DFT results

| Crystal | Symmetry | System | Method | V/N [Å³ per atom] | measured |
|---|---|---|---|---|---|
| Nb3Co3GeSi2 | P-6, No. 174 | - | MACE-MPA-0 (machine-learned potential) | 13.8 | - |
| cubic LaAlO3 | - | -1.5% biaxial strain in the (001) plane | PET-OMAD-S (machine-learned potential) | 10.7 | unstrained LaAlO3 (Pm-3m): volume = 11.08 Å³/atom (diffraction) |